Simulation summary

At the r2SCAN0 level, KTaO3 (space group Pm-3m) shows a cell parameter a of 3.968 Å. In the lab, it shows a = 3.984 Å (X-ray powder diffraction).
According to optB86b-vdW, FeCaSi2O6 (space group C2/c) has a modulus of elasticity in shear (isotropic) of 58.9 GPa, an isotropic modulus of elasticity E of 152 GPa, a Poisson coefficient ν in the isotropic approximation of 0.293, an elastic stiffness coefficient c11 of 233 GPa, an elastic stiffness coefficient c12 of 94.4 GPa and an elastic stiffness coefficient c13 of 71.6 GPa. When FeCaSi2O6 (C2/c) is measured, the shear modulus is 61 GPa (hedenbergite).